Calculated properties

Crystal  Symmetry  Case  Theory  Remark  Volume [Å3/atom]  measured
Mg$_3$Al$_2$O$_6$  R3m, no. 160  -  GGA-PBEsol  -  10.5  -
Fe$_3$Co$_4$Pd$_3$  P3m1, no. 156  -  EAM (force field)  -  12.6  -
Sb$_2$S$_3$  R-3c, no. 167  -  MACE-MPA-0 (machine-learned potential)  -  28.5  Sb2S3 (Pnma): volume 24.36 Å³/atom (diffraction)
NiO  I4/mmm  -  GGA-PBEsol  not the ground state; doubtful  8.7  NiO (Fm-3m): volume 9.11 Å³/atom (diffraction)
Zr$_2$HfS$_4$Se$_2$  Cm, no. 8  -  rev-vdW-DF2  -  23.2  -
Rh$_5$Co  P-3m1, no. 164  +1% (0001) biaxial strain  rVV10  -  14.2  -
Sc$_2$Pd$_3$Ag  P4mm, no. 99  -2% (001) biaxial strain  r2SCAN meta-GGA  -  17.0  -
RbSc5Te8  C2/m  -  r2SCAN meta-GGA  -  32.2  -
Y2FeO4  I4/mmm  -  SevenNet-l3i5 (machine-learned potential)  -  13.1  -
VW$_3$O$_8$  Pmmm, no. 47  -  GGA-PBEsol  -  10.7  -
C$_4$H$_{12}$Si  Pnma, no. 62  at 6 GPa  r2SCAN+D3(BJ)  -  6.8  -
LaPtSn$_2$Si  I4mm, no. 107  -  PET-OMat-S (machine-learned potential)  -  23.3  -